Computed values

optB86b-vdW gives Sn3SeTe2 [P-3m1] (at 1 GPa) a theoretical band gap of 0.00 eV.
PBE0@PBE gives RbBe2BO3F2 [R32] a theoretical band gap of 8.70 eV. As measured, it has an optical gap of 7.75 eV (UV absorption edge).
rSCAN predicts that WMo [Cmmm] (-3% biaxial strain in the (100) plane) has a theoretical band gap of 0.00 eV.
HSE06@PBE predicts that wurtzite aluminum arsenide [P6_3mc] (+2.4% equibiaxial strain in (10-10)) has a theoretical band gap of 2.06 eV. Measurements on unstrained AlAs (F-43m) find a band gap of 2.17 eV (298 K).